In the lab, GeO2 (P42/mnm) shows a volume of 9.21 Å³/atom (diffraction). Within B3LYP, tetragonal germanium oxide is found to have a volume of 9.5 Å³ per atom.
Within r2SCAN, Hg3BeTe4 (I-42m, No. 121) is found to have a bulk modulus of 44 GPa.
orthorhombic osmium diboride (Pmmn, No. 59) (-2% biaxial strain in the (001) plane) was studied in r2SCAN, where its longest distance from Os to its first shell of neighbours equals 2.302 Å and its strain normal to the (001) plane equals 0.801 %.
Within HSE06, Ni2EuSi2 (I4/mmm, No. 139) is found to have a volume of 15.9 Å³ per atom.
Within PBEsol, Zn4S2SeTe (P3m1, No. 156) (remark: doubtful: the gap is so narrow that the bands may be inverted) is found to have a mean electron effective mass of 0.11 electron masses.
CuPdP (F-43m) was studied in MACE-MPA-0 (machine-learned potential) (remark: without LO-TO splitting), where its highest zone-center phonon frequency equals 220 cm⁻¹.
When KNO2 (Cm) is measured, the volume is 18.41 Å³/atom (diffraction). Within HSEsol, potassium nitrite (Amm2, No. 38) is found to have a volume of 15.6 Å³ per atom.
Within PBEsol, HfZr3CN3 (Amm2, No. 38) is found to have a bulk modulus of 264 GPa.
CdB2PbO6 (R-3) (+1.2% biaxial strain in the (10-10) plane) was studied in PBEsol, where its energy relative to the unstrained cell equals 1.849 meV/atom and its mean in-plane stress, positive in tension equals 2.165 GPa.
Al2InSc4N7 (R3m, No. 160) was studied in PBEsol0, where its theoretical band gap equals 2.52 eV.
Within PET-OMat-S (machine-learned potential), PbNa2I4 (Cmmm, No. 65) is found to have a volume of 40.7 Å³ per atom.
PdPtSe4 (P-1, No. 2) was studied in rVV10, where its volume equals 21.4 Å³ per atom.
Within PBEsol, SnSr2SiGe (Pm, No. 6) is found to have a volume of 26.7 Å³ per atom.
Within r2SCAN-L, Al2BAs2Sb (Imm2, No. 44) is found to have a mean electron effective mass of 0.28 electron masses.
Within r2SCAN+SOC, hexagonal Pd2Ge (P-62m) is found to have a density of states within about 0.2 eV of the Fermi level of 0.239 states/eV per atom.
Sn4CdSeTe4 (I4mm, No. 107) was studied in PBEsol, where its volume equals 29.3 Å³ per atom.